orthorhombic Ta2O5 (space group Cmmm) was studied in PET-MAD-S 1.6 (machine-learned potential), where its average volume per atom equals 14 A^3/atom. In experiments on Ta2O5 (Pmmm), the volume is 12.73 Å³/atom (diffraction). C15 ScIr2 (space group Fd-3m) was studied in GGA-PBE, where its unit cell dimension a equals 7.406 Å, its D_calc equals 14.04 g/cc, its mean nearest-neighbour (NN) spacing equals 2.769 Å, its minimum first-shell coordination distance d_min of Ir equals 2.618 Å and its longest Ir bond length in the first coordination shell equals 2.618 Å. Measurements on it find a = 7.346 Å (C15 Cu2Mg type). Within PBE+D3, cubic CsPbBr3 (space group Pm-3m) (+1.8% [110]/[001] shear strain) is found to have a lowest optical phonon frequency at Γ (imaginary shown as negative) of 32.09 1/cm. Within GGA-PBEsol, In4SbAs2P (space group P-42m) (-1% biaxial strain in the (110) plane) is found to have an average volume per atom of 29 A^3/atom.